Computed values

Within revPBE, trigonal HfSTe (P3m1, #156) is found to have a computed band gap of 0.0 eV.

Within GGA-PBEsol, trigonal HfZrTi₂Nb₂N₆ (P3m1, #156) (2/2 SL) is found to have a computed band gap of 0.0 eV.

A 2D sheet of gallium(II) selenide (GaSe) was studied in HSE, where its computed band gap equals 3.0 eV.

A 2D sheet of InGaSe₂ (bilayer, 180° twist, Se above a hollow site) was studied in PBE0@PBE, where its computed band gap equals 2.2 eV.

Co2PdPtNi4 (P2/m) (1 + 1 superlattice) was studied in GGA-PBEsol, where its computed band gap equals 0.0 eV.

Within HSE06@PBE, orthorhombic SrSeS (Cmmm, #65) (1/1 SL) is found to have a computed band gap of 1.9 eV.

Within r²SCAN, monoclinic SnPtSe₄ (C2/m, #12) (remark: doubtful: the k-points may have missed a band edge, or a crossing of bands) is found to have a computed band gap of 0.1 eV.

Within r²SCAN, a 2D sheet of Ga₂SeS (bilayer, parallel stacking, Se over Ga) is found to have a computed band gap of 2.1 eV.

A 2D sheet of WSeTe (two stacked monolayers, same orientation, tellurium over hollow sites) was studied in HSE, where its computed band gap equals 1.3 eV.

Within GGA-PBE, monoclinic Cd₃ZnS₂Se₂ (Pm, #6) is found to have a computed band gap of 0.6 eV.

β-strontium disilicide was studied in GGA-PBE, where its computed band gap equals 0.0 eV. When SrSi2 (P4132) is measured, the band gap is 0.04 eV (infrared optical conductivity).

trigonal Al₂VSbO₈ (P3m1, #156) (1/1 SL) was studied in HSE, where its computed band gap equals 4.7 eV.

Within HSE, trigonal MgCdZn₂S₄ (P3m1, #156) (2/2 SL) is found to have a computed band gap of 2.8 eV.

Within HSE, 2H-copper indium oxide (P6₃/mmc, #194) is found to have a computed band gap of 1.5 eV.

Within GW (G0W0 from PBE), PdBr2 (C2/c) is found to have a computed band gap of 1.7 eV.

Within DFT-LDA, a 2D sheet of MoSSe (bilayer, 180° twist, S on top of Se) is found to have a computed band gap of 1.0 eV.

MgCu2-type CaAl₂ was studied in GGA-PBEsol, where its computed band gap equals 0.0 eV.

A sheet of WSe2 (two layers, turned 180°, Se over a hollow) was studied in DFT-LDA, where its computed band gap equals 1.4 eV.

orthorhombic sodium metasilicate (Na₂SiO₃) (Cmc2₁, #36) was studied in HSE06@PBE, where its computed band gap equals 5.9 eV.

rutile SnO2 (P42/mnm) was studied in HSE, where its computed band gap equals 2.4 eV. Experimentally, it has a band gap of 3.5 eV (rutile).

monoclinic Ta₂Mo₂CN (P2/m, #10) was studied in r²SCAN, where its computed band gap equals 0.0 eV.

A 2D sheet of lead(II) iodide (PbI₂) (bilayer, parallel stacking, I above subsurface I) was studied in r²SCAN+D3(BJ), where its computed band gap equals 2.8 eV.

orthorhombic In₂GaAlP₄ (Pmm2, #25) was studied in HSE06@PBE, where its computed band gap equals 1.9 eV. When Al0.25Ga0.25In0.5P (alloy, F-43m) is measured, the band gap is 2.25 eV (disordered alloy, at direct-indirect crossover composition).

A 2D sheet of indium monoselenide (InSe) (bilayer, 0° twist, Se atop Se) was studied in HSE, where its computed band gap equals 2.0 eV.